Simulation summary

Compound & Space group & System & Method & Remark & Result & expt. \\
\hline
Ba$_2$ZrTiO$_6$ & Fm$\bar{3}$m & neutral Zr vacancy (VZr), simulation box of 40 atoms & r2SCAN & doubtful: the moment doesn't fit the electron count, so bands are partly filled on this k-mesh & total magnetization of the cell 3.334 Bohr magnetons; largest local spin magnetic moment μ$_{spin}$ 0.394 Bohr magnetons & - \\
ordered ZnIn$_{0.5}$Ga$_{0.5}$AlO$_{4}$ & C2/m & - & PBE+D3(BJ) & - & theoretical band gap 2.53 eV & - \\
C49 titanium disilicide & - & (001)-oriented surface, thickness t = 5.3 Å & LDA & - & electron work function 4.71 eV & TiSi2 (Fddd): work function = 4 eV (approximate mid-value of reported values) \\
CdSnP$_2$ (cadmium tin diphosphide) & R3m & - & MACE-MPA-0 (machine-learned potential) & without LO-TO splitting & maximum zone-center phonon frequency (no LO-TO splitting) 313 cm⁻¹ & - \\
Mg$_4$Sb$_2$O & I4/mmm & (001)-oriented surface, thickness t = 14.4 Å & HSEsol & - & theoretical E$_g$^dir 1.040 eV & - \\
Ta$_2$NbP$_3$ & C2 & substitutional W on the Ta site (WTa) (site 1 of 2), on 1 of 10 sublattice sites & PBEsol & - & ΔE$_{sub}$ 0.80 eV & - \\
Al (aluminium) & Fm$\bar{3}$m & - & PBE & - & bulk modulus K 77 GPa & bulk modulus = 76 GPa (polycrystal, average value) \\
TaWS$_2$Se$_2$ & Cm & ultrathin sheet, 2-layer & PBE+D3(BJ) & - & average nearest-neighbor distance 2.472 angstrom; geometric thickness (center to center of the outermost atoms) 9.540 angstrom; mean interlayer distance 6.243 angstrom & - \\
Nb2O5 & Cmmm & - & PBE & - & volume 14.1 A^3/atom & Nb2O5 (C2/c): volume = 11.91 Å³/atom (diffraction) \\
SbBr3 & R-3 & sheet, 4 layers & PBE+D3(BJ) & - & ionisation energy 6.54 eV & - \\
CaMoO$_4$ (calcium molybdenum oxide) & I4$_1$/a & (001)-oriented surface, thickness t = 11.1 Å & LDA & - & average nearest-neighbor distance 1.860 angstrom; height difference between the highest and lowest nuclei in the film 10.09 angstrom; shortest interatomic contact 1.741 angstrom & - \\
GaAl$_3$O$_6$ & R$\bar{3}$ & substitutional Ge on the Ga site (GeGa), on 1 of 4 sublattice sites & PBE & - & ΔE$_{sub}$ 2.75 eV & - \\
TaTiO4 & Cmmm & (010) surface, 6.8 Å film & vdW-DF-C09 & - & largest local spin magnetic moment μ$_{spin}$ 0.745 Bohr magnetons & - \\
CdSn$_3$O$_4$ & - & substitutional Ag on the Sn site (AgSn) (site 2 of 2) in a sheet, doped with 16.7% silver & PBE & - & geometric thickness (center to center of the outermost atoms) 2.426 angstrom; mean dopant–neighbour distance over the 4 closest atoms 2.448 angstrom; per-atom area change ΔA/A$_0$ 5.007 % & - \\
VWN$_2$ & Imm2 & - & SevenNet-0 (machine-learned potential) & - & bulk modulus K 324 GPa & - \\
CoNiAl$_2$ & P4/mmm & (110)-oriented surface, thickness t = 6.1 Å & LDA & - & net magnetic moment μ 0.00 Bohr magnetons per atom & - \\
Mg$_2$CdZnO$_4$ & Pmm2, #25 & B-on-Zn substitution, 1 out of 4 & PBEsol+D3(BJ) & doubtful & total magnetization of the cell 0.342 Bohr magnetons; largest local spin magnetic moment μ$_{spin}$ 0.042 Bohr magnetons & - \\
CaMg5W2O12 & P-1 & - & MACE-MPA-0 (machine-learned potential) & - & shear sound speed (polycrystalline) 3.595 km/s; Debye temperature from elastic wave velocities 529.8 K & - \\
hexagonal zinc telluride & P6$_3$mc & (10$\bar{1}$0)-oriented surface, thickness t = 11.3 Å & GLLB-SC & - & theoretical band gap 2.56 eV & ZnTe (P63mc): band gap = 2.3 eV (nanostructure, micro-photoluminescence of single nanowires at room temperature) \\
GaAs (gallium monoarsenide) & R$\bar{3}$m & neutral As self-interstitial (As$_\text{i}$), simulation box of 28 atoms & mBJ & - & theoretical widest gap in the density of states around E$_F$ 0.237 eV; theoretical gap between the highest occupied and lowest unoccupied levels 0.000 eV & undoped GaAs (phase not stated): band gap = 1.4 eV (cesiated surface) \\
Pb5Se4Te & C2/m & (100) surface, 12.6 Å film & r2SCAN & - & ionisation energy 4.71 eV & - \\
RuNiAl2 & P4/mmm & (110) surface, 8.4 Å film & r2SCAN & - & density of states within about 0.2 eV of the Fermi energy 0.485 states/eV per atom & - \\
KNaLi$_6$Pb$_2$O$_8$ & P1 & - & r2SCAN+rVV10 & doubtful & directionally averaged hole effective mass (harmonic mean) 4.305 m_e & - \\
Al5InN6 & C2/m & (010) surface, 8.9 Å film & r2SCAN & doubtful: it includes the strain energy of another functional's geometry & surface energy σ 3.48 J m⁻² & - \\
ZrTi2N3 & P-3m1 & Hf substituting for Zr, 1 in 4 & PBEsol & - & density of states within about 0.4 eV of the Fermi energy 0.371 states/eV per atom & - \\
In$_2$GaAl$_2$As$_5$ & R3m & - & PBEsol & doubtful: the gap is so narrow that the bands may be inverted & m$_e$* 0.03 m_e & - \\
SnSi$_5$C$_6$ & P3m1 & neutral Si vacancy (VSi) (site 3 of 5), simulation box of 48 atoms & PBEsol & - & average outward relaxation of the first-neighbor shell around the defect 0.257 angstrom; maximum atomic displacement in the host lattice 0.294 angstrom & - \\
AuAgZn$_2$ & Fm$\bar{3}$m & (110)-oriented surface, thickness t = 8.8 Å & WC & doubtful: it includes the strain energy of another functional's geometry & surface energy σ 0.96 J m⁻² & - \\
B2 LuAu & Pm-3m & - & WC & - & density of states within about 0.2 eV of the Fermi energy 0.491 states/eV per atom; average electron speed at the Fermi level 7.061 10⁵ m/s & - \\
SnSi2 & I-4m2 & - & PBE & - & a 4.139 angstrom; lattice constant c 17.63 angstrom; D$_{calc}$ 3.846 g/cm^3; average nearest-neighbor distance 2.512 angstrom; closest contact distance among atoms other than hydrogen 2.436 angstrom & - \\
Ni$_2$GeSi & Pmn2$_1$ & (100)-oriented surface, thickness t = 5.0 Å & PBEsol & - & electron work function 4.62 eV & - \\
Ga$_3$AlN$_4$ & Cm & (010)-oriented surface, thickness t = 8.0 Å & r2SCAN & doubtful: it includes the strain energy of another functional's geometry & surface energy σ 2.14 J m⁻² & - \\